DFT results

r²SCAN+rVV10 run on Cs2NdCl5 [Pnma] finished: formation energy = -2.57 eV per atom
DFT-r2SCAN run on tetragonal AgPN₂ [I4̄2d, no. 122] finished: density = 6.28 g/cm³, energy above competing phases = 114 meV/atom, cohesive energy = 4.13 eV/atom
DFT-r2SCAN run on (101)-oriented orthorhombic CaLaYO₄ surface [Pnma, no. 62] finished: surface energy = 1.24 J/m²
r²SCAN+rVV10 run on triclinic In₂AsO₄I [P1̄, no. 2] finished: density = 5.41 g/cm³, energy above competing phases = 26 meV/atom, cohesive energy = 4.14 eV/atom
DFT-r2SCAN run on tetragonal Ti₇RuRh₅Hg₂ [I4mm, no. 107] finished: formation energy = -0.64 eV per atom
r²SCAN+rVV10 run on monoclinic scandium sesquitelluride [P2₁/m, no. 11] finished: shear modulus = 23 GPa, Young's modulus = 57 GPa
DFT-r2SCAN run on monoclinic Fe₂NiPt₂Al [P2/m, no. 10] finished: largest atomic moment = 3.16 μB, magnetisation = 1.02 T, size of the spin polarisation at Fermi level = 27 %, lead of parallel spins over the best other order = 18 meV per magnetic atom
DFT-r2SCAN run on trigonal Sc₆Hf₃C₆Sb₂ [P3̄1m, no. 162] finished: density = 6.57 g/cm³, energy above competing phases = 30 meV/atom, cohesive energy = 6.43 eV/atom, states at Fermi level = 0.22 per eV per atom
r²SCAN+rVV10 run on MgNiCu2Sb2 [I212121] finished: net magnetic moment = 0.00 μB per atom
DFT-r2SCAN run on monoclinic MgAu₂HfO₄ [P2/c, no. 13] finished: calculated band gap = 1.89 eV
DFT (LDA) run on trigonal Au₅Bi₂Sb₄ [P3̄m1, no. 164] finished: formation energy = -0.05 eV per atom
DFT-r2SCAN run on La3Nb3O11 [Pnnn] finished: volume = 13.1 Å³ per atom
DFT-HSE06 run on monoclinic SrCaU₂O₈ [C2/m, no. 12] finished: calculated band gap = 3.64 eV
DFT-r2SCAN run on orthorhombic LaRhPdP [Cmcm, no. 63] finished: shear modulus = 50 GPa, Young's modulus = 132 GPa
DFT-r2SCAN run on Pb3CdRu4O14 [Pmna], neutral O vacancy finished: change of the net moment by a vacancy = -1.09 μB
DFT-r2SCAN run on HgInGaSe2S2 [C2] finished: volume = 25.9 Å³ per atom
DFT-r2SCAN run on cubic Pb₂BiIr₃O₁₁ [Pn3̄, no. 201] finished: largest atomic moment = 0.37 μB, magnetisation = 0.00 T, size of the spin polarisation at Fermi level = 0.00 %, lead of parallel spins over the best other order = -13 meV per magnetic atom
DFT-r2SCAN run on orthorhombic YTaSb₂O₇ [C222₁, no. 20] finished: volume = 14.0 Å³ per atom
DFT-r2SCAN run on AcFeO3 [Pm-3m] finished: density = 8.76 g/cm³, energy above competing phases = 9 meV/atom, cohesive energy = 6.13 eV/atom
DFT-r2SCAN run on L12 trititanium aluminide [Pm3̄m, no. 221] finished: bulk modulus = 109 GPa [measured: Ti3Al (P63/mmc): bulk modulus 113 GPa]
r²SCAN+rVV10 run on Ca4Ag4Bi4Ge4(OH)3Se14Cl [P-1] finished: net magnetic moment = 0.00 μB per atom
DFT-r2SCAN run on hexagonal PaNi₅ [P6/mmm, no. 191] finished: calculated band gap = 0.00 eV
r²SCAN, against HSE06's band edges run on tetragonal Al₂SeO₆ [P4₂/mnm, no. 136], Cuᵢ center finished: defect's donor level, below the conduction-band bottom = 1.27 eV, defect's acceptor level, above the valence-band top = 2.58 eV, defect's deepest level, from the nearer band edge = 1.65 eV
r²SCAN+rVV10 run on orthorhombic Nb₃Mo₂In₂B₅ [Cmcm, no. 63] finished: volume = 13.3 Å³ per atom